Calculations on TiV2S7 [P21/m] with r²SCAN+rVV10 yield a density of 3.32 g/cm³, an energy above competing phases of 40 meV/atom, a cohesive energy of 4.69 eV/atom and a states at Fermi level of 0.18 per eV per atom.
Calculations on copper zirconate [P2_1/c] with r2SCAN yield a largest atomic moment of 0.62 μB, a magnetisation of 0.00 T and a lead of parallel spins over the best other order of -22 meV per magnetic atom.
With r²SCAN+rVV10, we obtain for HgSbSe [R-3m] a density of 7.03 g/cm³, an energy above competing phases of 148 meV/atom, a cohesive energy of 2.10 eV/atom and a states at Fermi level of 0.01 per eV per atom.
Calculations on AuNbSbTe4 [P3] with r²SCAN+rVV10 yield a volume of 29 Å³ per atom.
With r2SCAN, we obtain for a (001)-oriented Nb4V12SiB9 surface [P4/mcc] a surface energy of 3.0 J/m².
Calculations on Ca4VO5 [C2/m] with r2SCAN yield a shear modulus of 86 GPa and a Young's modulus of 210 GPa.
With r2SCAN, we obtain for SrV2O4Se2 [P21] a formation energy of -2.2 eV per atom.
With r2SCAN, we obtain for a (001)-oriented Mn2GaSb surface [P4/nmm] a surface energy of 0.1 J/m².
With r2SCAN, we obtain for Cu2RuWO6 [P-1] a net magnetic moment of 0.0 μB per atom.
Calculations on ScCo4Be8 [I4/mmm] with r2SCAN yield a formation energy of -0.2 eV per atom.
With revTPSS, we obtain for MnRh3Al4 [Im-3m] a density of 7.54 g/cm³ and a states at Fermi level of 0.61 per eV per atom.
With r²SCAN+rVV10, we obtain for BiScIrO6 [Pna2_1] a volume of 12 Å³ per atom.
With r2SCAN, we obtain for PmScSiO5 [C2/c] a density of 4.97 g/cm³ and an energy above competing phases of 28 meV/atom.
With r2SCAN, we obtain for In3O5 [P2_1/c] (remark: the magnetic order is undecided) a net magnetic moment of 0.0 μB per atom.
With HSE06 fit to orders, Monte Carlo, we obtain for Ni2CrOsO6 [R-3] (transition: Curie) a Curie temperature by the fit to orders in HSE06 of 321 K.
Calculations on Sc3MgSi [Cmcm] with r2SCAN yield a formation energy of -0.3 eV per atom.
When ZnIn2Se4 (I-4) is measured, the volume is 26.60 Å³/atom (diffraction). With r²SCAN+rVV10, we obtain for defect stannite zinc indium selenide a volume of 27 Å³ per atom.
Calculations on Ba4Mn6BiSbAs6 [P4mm] with r2SCAN yield a net magnetic moment of 0.0 μB per atom.
Calculations on cubic BaBiO3 [Fm-3m] with r2SCAN yield a net magnetic moment of 0.0 μB per atom.
Calculations on MgCdZn2O4 [I-42m] with derived from G0W0 from HSE06 yield a widening of HSE06's gap by G0W0 of 0.95 eV.
With r2SCAN, we obtain for PaMn2GaGe [I4mm] a volume of 18 Å³ per atom.
With r²SCAN+rVV10, we obtain for NiCuAuSe [Pmm2] a computed band gap of 0.0 eV.
With r2SCAN, we obtain for FeGa2Al [P2_1/c] a density of 5.99 g/cm³, an energy above competing phases of -3 meV/atom and a cohesive energy of 3.63 eV/atom.
Calculations on Lu2NiGeF2 [P3m1] with HSE06 yield a volume of 17 Å³ per atom.
Calculations on Sr8ScAl3Ru4O24 [Pm-3m] with r2SCAN yield a net magnetic moment of 0.0 μB per atom.
Calculations on Nb3N [P-6m2] with r2SCAN yield a formation energy of -0.4 eV per atom.
Calculations on a (301)-oriented LuCuO3 surface [Pnma] with r²SCAN+U (remark: may be polar) yield a surface energy of 1.4 J/m².
Calculations on MgZn3S4 [C2] with r2SCAN yield a net magnetic moment of 0.0 μB per atom.
Calculations on BaWF8 [Pmmn] with r2SCAN yield a density of 6.05 g/cm³, an energy above competing phases of -46 meV/atom and a cohesive energy of 5.03 eV/atom.
With r2SCAN, we obtain for V3Fe3Sn4 [P1] a largest atomic moment of 2.77 μB, a magnetisation of 0.13 T and a size of the spin polarisation at Fermi level of 1 %.
With r²SCAN+rVV10, we obtain for AgCuSF6 [P1] a formation energy of -1.6 eV per atom.
With r2SCAN, we obtain for a (10-10)-oriented YAgO2 surface [P6_3/mmc] an ionization potential of 5.3 eV.